Computed values

PdPb2 in I4/mcm was studied in GGA-PBE, where its volume equals 24.7 Å³ per atom. When PdPb2 (I4/mcm) is measured, the volume is 22.95 Å³/atom (diffraction).
Within MACE-MPA-0 (machine-learned potential), Zn3Cd3MgO7 in Cm (uniaxial strain ∥ [001]: +1.6%) is found to have a volume of 14.2 Å³ per atom.
Ge3S2Se in P-3m1 was studied in PET-OMAD-S (machine-learned potential), where its volume equals 19.8 Å³ per atom.
Within r2SCAN meta-GGA, Zr2TiHfO8 in I-42m (uniaxial strain ∥ [001]: +1.5%) is found to have a volume of 11.1 Å³ per atom.
PdPtTi2Si2 in Pmn21 was studied in PET-OMAD-S (machine-learned potential), where its volume equals 14.5 Å³ per atom.
Within GGA-PBEsol, zinc-blende BP in F-43m (-3% biaxial strain in the (001) plane) is found to have a volume of 11.0 Å³ per atom. In experiments on unstrained BP (F-43m), the volume is 11.68 Å³/atom (diffraction).
WMoN2 in Imm2 (-1% uniaxial strain along [100]) was studied in r2SCAN meta-GGA, where its volume equals 10.0 Å³ per atom.
Within r2SCAN meta-GGA, Al2AsP in P-4m2 is found to have a volume of 21.6 Å³ per atom.
Al7Te10 in R32 (under biaxial strain of -1% in the (10-10) plane) was studied in PET-OMat-S (machine-learned potential), where its volume equals 33.6 Å³ per atom.
wurtzite MgTe was studied in MACE-MPA-0 (machine-learned potential), where its volume equals 34.5 Å³ per atom. Experimentally, it has a volume of 32.42 Å³/atom (diffraction).
Within PET-OMat-S (machine-learned potential), FeRuTe2Se2 in P2/m (under biaxial strain of +1% in the (100) plane) is found to have a volume of 20.3 Å³ per atom.
Y2Ti2O5Te2 in I4/mmm (at 4 GPa) was studied in GGA-PBEsol, where its volume equals 16.4 Å³ per atom.
beta-GaSe in P63/mmc (under biaxial strain of -1.5% in the (0001) plane) was studied in PET-MAD-S 1.6+D3(BJ) (machine-learned potential), where its volume equals 23.8 Å³ per atom. As measured, unstrained GaSe (P63/mmc) has a volume of 24.24 Å³/atom (diffraction).
Within EAM (force field), CoAl2 in P-3m1 (remark: doubtful: it relaxed to a cell whose proportions differ from the given one's by over 8%) is found to have a volume of 14.6 Å³ per atom.
NiMn3N in P-4m2 (under biaxial strain of -2.4% in the (001) plane) was studied in SevenNet-l3i5 (machine-learned potential) (remark: doubtful), where its volume equals 11.2 Å³ per atom. As measured, unstrained NiMn3N (Pm-3m) has a volume of 11.74 Å³/atom (diffraction).
SnSi4C3Ge2 in I-4m2 was studied in GGA-PBE, where its volume equals 15.7 Å³ per atom.
Within GGA-PBEsol, NbN in Fm-3m is found to have a volume of 10.4 Å³ per atom. Experiment gives NbN (Fm-3m) a volume of 10.52 Å³/atom (diffraction).
Within GFN1-xTB (tight binding), SnSi2Ge3 in P3m1 (+1% biaxial strain in the (0001) plane) is found to have a volume of 24.9 Å³ per atom.
In2SeS in P3m1 (at 3 GPa) was studied in PBE+D3(BJ), where its volume equals 25.6 Å³ per atom.
Within PBE+D3(BJ), epsilon-InSe in P-6m2 is found to have a volume of 29.3 Å³ per atom.
Within MACE-MPA-0 (machine-learned potential), Ni3CoSi8 in Cmmm (under biaxial strain of -0.5% in the (001) plane) is found to have a volume of 13.2 Å³ per atom.
β-Ge3N4 in P63/m (+1.2% uniaxial strain along [1-100]) was studied in MACE-MPA-0+D3(BJ) (machine-learned potential), where its volume equals 12.5 Å³ per atom.
InGaSSe in R3m (-3% uniaxial strain along [11-20]) was studied in MACE-MPA-0+D3(BJ) (machine-learned potential), where its volume equals 25.7 Å³ per atom.
HfSnS2Se2 in P3m1 (+2% biaxial strain in the (0001) plane) was studied in rev-vdW-DF2, where its volume equals 24.8 Å³ per atom.